{"compound": "SnGe5Se2Te4", "space_group": "Cm", "system": "+1% uniaxial strain parallel to [001]", "method": "GGA-PBE", "volume per atom [A^3/atom]": 28}
{"compound": "NbTiO4", "space_group": "Cmmm", "system": "(001) plane strained biaxially by +2%", "method": "GGA-PBEsol", "volume per atom [A^3/atom]": 11}
{"compound": "Al4GaAs5", "space_group": "R3m", "system": "+1.2% uniaxial strain parallel to [0001]", "method": "PET-OMat-S (machine-learned potential)", "volume per atom [A^3/atom]": 24}
{"compound": "w-BN", "system": "-2% uniaxial strain parallel to [11-20]", "method": "PBE+D3", "volume per atom [A^3/atom]": 6, "measured": "unstrained BN (F-43m): volume = 5.91 Å³/atom (diffraction)"}
{"compound": "Al2ScYN4", "space_group": "R-3m", "method": "GGA-PBEsol", "volume per atom [A^3/atom]": 11}
{"compound": "Zn5Mg3O8", "space_group": "Pm", "system": "Pm site ordering, fraction of unlike pairs = 54%", "method": "optB88-vdW", "volume per atom [A^3/atom]": 12}
{"compound": "SnSi2O6", "space_group": "C222", "system": "at a pressure of 4 GPa", "method": "rigid-ion Morse (force field)", "volume per atom [A^3/atom]": 16}
{"compound": "WNb", "space_group": "Cmmm", "method": "r²SCAN", "volume per atom [A^3/atom]": 17}
{"compound": "tetragonal CsO2", "space_group": "I4/mmm", "method": "GGA-PBEsol", "volume per atom [A^3/atom]": 22, "measured": "volume = 24.55 Å³/atom (diffraction)"}
{"compound": "BiHg2Cl", "space_group": "R3m", "method": "GGA-PBE", "volume per atom [A^3/atom]": 38}
{"compound": "PbGeTi2O6", "space_group": "P4/mmm", "method": "MACE-MPA-0 (machine-learned potential)", "volume per atom [A^3/atom]": 12}
{"compound": "InCu2Au2Sb", "space_group": "I4mm", "method": "GGA-PBEsol", "volume per atom [A^3/atom]": 18}